Computed values

| Compound | Space group | Case | Method | Remark | Result | measured |
|---|---|---|---|---|---|---|
| scheelite-type PbWO$_4$ | #88 | +1% uniaxial deformation along [001], cell otherwise fixed | SevenNet-l3i5 (machine-learned potential) | - | energy relative to the unstrained cell 0.409 meV/atom; uniaxial stress, positive in tension 0.820 GPa | - |
| Cr$_5$Ir | #123 | +3% (001) biaxial strain, out-of-plane dimension fixed | AM05 | doubtful: the smearing may have much effect on the result | spin polarisation near the Fermi level 19.93 %; largest spin moment on one atom 0.985 μB | - |
| Rh$_6$Cu$_3$AlIn$_2$ | #12 | - | PBEsol | - | formation energy -0.2 eV/atom | - |
| Ge2TeSe6 | P-31m | - | LDA | doubtful: it includes the strain energy of another functional's geometry | formation energy -0.1 eV/atom | - |
| PdO$_2$F | #20 | (010) in-plane biaxial strain of -1.5% | HSE06 | - | density of states within about 0.2 eV of the Fermi level 0.323 states/eV per atom | - |
| RbLiZrF$_6$ | #149 | - | r2SCANh | - | volume 17 Å³/atom | - |
| CaYSe2 | R-3m | +4.5% biaxial strain in the (0001) plane | r2SCAN | - | reflectance at 589 nm 7.319 %; refractive index at 589 nm 1.305; extinction coefficient at 589 nm 0.565; refractive index at 193 nm 2.329; extinction coefficient at 193 nm 1.934 | - |
| VTe2 | P63mc | +1.5% biaxial strain in the (0001) plane | HSE06 | - | largest spin moment on one atom 1.807 μB | - |
| RuNb3C2N2 | P3m1 | on the lattice of TaNb3C2N2 | GAM | - | density of states within about 0.2 eV of the Fermi level 0.495 states/eV per atom | - |
| Ga$_2$SiSe | #122 | - | MACE-MPA-0+D3(BJ) (machine-learned potential) | - | lowest optical phonon at the zone centre (negative if imaginary) 51.21 cm⁻¹ | - |
| cubic BaTiO$_3$ | #221 | -2.4% (001) biaxial strain, out-of-plane dimension fixed | LDA | - | theoretical smallest direct gap 1.844 eV | unstrained BaTiO3 (Pm-3m): band gap = 3.41 eV (thermal gap from high-temperature equilibrium conductivity (above 600 C), conductivity minimum vs PO2) |
| Zr$_2$NbRh$_2$ | #71 | - | r2SCAN | - | bulk modulus 167 GPa | - |
| TaIr$_2$ | #227 | - | MACE-MPA-0 (machine-learned potential) | - | lowest optical phonon at the zone centre (negative if imaginary) -100.3 cm⁻¹ | - |
| Al3N2As | R32 | - | r2SCAN+rVV10 | - | theoretical band gap 2.0 eV | - |
| Ta$_2$O$_5$ | #12 | external pressure of 12 GPa | LDA | - | theoretical smallest direct gap 2.130 eV | Ta2O5 (Amm2) at ambient pressure: band gap = 4.0 eV (powder, diffuse reflectance) |
| CsAlAsH | #156 | - | r2SCAN | doubtful | electron effective mass 0.22 m_e | - |
| CdGeTeO$_6$ | #162 | - | r2SCAN+D3(BJ) | - | lattice constant a 5.163 Å; lattice constant c 9.657 Å; density 6.089 g/cm³; mean distance to the nearest neighbour 1.953 Å; shortest distance from Ge to its first shell of neighbours 1.911 Å; longest distance from Ge to its first shell of neighbours 1.911 Å | - |
| MnB$_4$ | #71 | (100) in-plane biaxial strain of +1.2% | r2SCAN | - | volume 7 Å³/atom | unstrained MnB4 (C2/m): volume = 7.33 Å³/atom (diffraction) |
| Lu$_5$TiZn$_6$ | #71 | - | PBEsol | - | formation energy -0.3 eV/atom | - |
| CaLaN | P4/nmm | - | SevenNet-0 (machine-learned potential) | doubtful: it relaxed to a cell whose proportions differ from the given one's by over 8% | lowest optical phonon at the zone centre (negative if imaginary) 46.68 cm⁻¹ | - |
| XeF$_4$ | #87 | external pressure of 8 GPa | HSE06+D3 | - | theoretical band gap 4.8 eV | - |
| CoNi$_5$ | #123 | (001) in-plane biaxial strain of +1.5% | PET-OMat-S (machine-learned potential) | - | energy relative to the unstrained cell 3.627 meV/atom; mean in-plane stress, positive in tension 3.448 GPa | - |
| SnGePb4 | Cm | -2% uniaxial strain along [010] | PET-OMAD-S (machine-learned potential) | - | volume 37 Å³/atom | - |
| InBi$_3$STe$_5$ | #8 | - | r2SCAN | - | hole mass (harmonic mean over directions) 0.700 m_e | - |